| Crystal | Space group | System | Functional | V/N [A^3/atom] | experimental value |
|---|---|---|---|---|---|
| AuGaN₂Zr₄ | P6̄m2, hexagonal | - | r²SCAN+SOC | 16 | - |
| CHfSiSn | R3m, rhombohedral | - | r2SCAN | 19 | - |
| Al3Se2S2 | C2/m | - | PBEsol | 19 | - |
| C₂Sc₃ | C2/m, monoclinic | - | HISS | 17 | - |
| KNbS₃ | R3̄, rhombohedral | - | r²SCAN+D3(BJ) | 25 | - |
| Ge₅Sn | P3m1, trigonal | - | SevenNet-l3i5 (machine-learned potential) | 26 | - |
| Cl₃V | R3̄c, rhombohedral | - | LDA | 19 | Cl3V (R-3): volume 22.62 Å³/atom (diffraction) |
| ordered Sn₀.₅Ge₂.₅C | Cmm2, orthorhombic | - | r2SCAN | 18 | - |
| CaCdS₃Zn | Cm, monoclinic | - | PBEsol | 24 | - |
| L10 FeNi | - | uniaxially strained by +1.5% along [100] | HSE06 | 12 | unstrained FeNi (P4/mmm): volume 11.49 Å³/atom (diffraction) |
| Ga₂Ru | Fddd, orthorhombic | ε_biax = -2% in the (100) plane | HSE06 | 14 | - |
| chalcopyrite ZnSnP2 | I-42d | +2% biaxial strain in the (001) plane | PET-OMat-S+D3(BJ) (machine-learned potential) | 23 | - |
| CuMg₄Rh | P4/mmm, tetragonal | - | PBEsol | 17 | - |
| Pt₂RhZn | I4̄m2, tetragonal | - | r2SCAN | 14 | - |
| Hg₂MgO₃ | P3m1, trigonal | - | vdW-DF | 17 | - |
| YScCu | P4/nmm | - | r²SCAN+D3(BJ) | 22 | - |
| Cd2Sn2SSe3 | Pmm2 | - | PBEsol | 24 | - |
| As₂Ga₂In₂NP | Pm, monoclinic | - | AM05 | 21 | - |
| AgBaBiSr | F4̄3m, cubic | pressure: 4 GPa | GAM | 34 | - |
| zinc blende CuI | - | - | r2SCAN | 27 | volume 27.74 Å³/atom (diffraction) |
| In₅N₄Sb | I4̄, tetragonal | - | r2SCAN | 18 | - |
| AgCuRb₂Se₄Zn₂ | C2/m, monoclinic | - | HISS | 27 | - |
| F₄In₂Sn | I4/mmm, tetragonal | - | vdW-DF-cx | 19 | - |
| delafossite CuInO₂ | R3̄m, rhombohedral | - | SG4 | 14 | volume 13.60 Å³/atom (diffraction) |
| BiO₄V | Pbcn, orthorhombic | - | PBEsol | 13 | volume 13.46 Å³/atom (diffraction) |
| AlGa₂InSb₄ | R3m, rhombohedral | - | r2SCAN | 31 | - |
| B₃N₂P | Imm2, orthorhombic | - | AM05 | 8 | - |
| GeIKO₆ | P312, trigonal | - | PBEsol0 | 14 | - |
| TaV2SiC4 | P3m1 | +1% biaxial strain in the (10-10) plane | HSE06 | 12 | - |
| Nb₇V | I4/mmm, tetragonal | - | GFN1-xTB (tight binding) | 18 | - |
| chalcopyrite GeSb₂Zn | - | - | HSE06 | 29 | - |
| Hg₆S₂Se₃Te | P3m1, trigonal | - | PBEsol | 29 | - |